the chromium zirconium niobium nitride CrZr4NbN6 [P-3m1] was studied in HSEsol, where its largest spin moment on one atom equals 2.510 μB.

InCu7O4 [P2/m] was studied in GGA-PBE, where its theoretical smallest direct gap equals 0.756 eV.

Within GGA-PBEsol, the scandium gallium aluminum oxide Sc2GaAlO6 [P-6m2] (biaxial ε∥ = -1.2%, (11-20) plane) is found to have a strain normal to the (11-20) plane of 1.186 %.

intermetallic HfNi2 [Fd-3m] (at the lattice parameters of HfZn2) was studied in GGA-PBEsol, where its theoretical band gap equals 0.0 eV.

Within SevenNet-l3i5 (machine-learned potential), trigermanium tetranitride (Ge3N4) [I-43d] is found to have a volume of 12 Å³/atom.

Within GGA-PBEsol, the chromium aluminum boride CrAlB3 [Cm] (biaxial ε∥ = -1%, (001) plane) (remark: doubtful) is found to have a density of states within about 0.2 eV of the Fermi level of 0.169 states/eV per atom.

the cadmium lead telluride CdPbTe2 [R3m] was studied in GGA-PBEsol, where its hole mass (harmonic mean over directions) equals 0.446 m_e.

the manganese gold gallium carbide Mn6AuGaC2 [P4/mmm] (biaxial ε∥ = +1%, (100) plane) was studied in optB88-vdW, where its net magnetic moment equals 1.4 μB/atom.

Within LAK, the tantalum titanium silicide TaTi3Si4 [Pmmm] (remark: doubtful: it includes the strain energy of another functional's geometry) is found to have a formation energy of -0.4 eV/atom.

Within LDA, intermetallic AuSn4 [Ccce] (+2.4% [001] uniaxial strain) is found to have a lattice constant a of 6.450 Å, a lattice constant b of 11.58 Å, a lattice constant c of 6.548 Å, a density of 9.125 g/cm³, a mean distance to the nearest neighbour of 2.851 Å and a shortest distance from Au to its first shell of neighbours of 2.851 Å. As measured, AuSn4 (Ccce) has a = 6.516 Å (298 K, Bond X-ray diffractometry, on the paper's own axes). As measured, unstrained AuSn4 (η, PtSn4 type, Aea2) has a density of 9.2 g/cm³.

Within r²SCAN, the lead hafnium tantalum oxide Pb2HfTaO6 [P4/mmm] is found to have a density of states within about 0.2 eV of the Fermi level of 0.327 states/eV per atom.

the scandium lead niobium oxide ScPb2NbO6 [P4/mmm] was studied in GGA-PBEsol, where its theoretical smallest direct gap equals 1.339 eV. Measurements on ScPb2NbO6 (alloy, Pm-3m) find a band gap of 3.2 eV (optical absorption edge).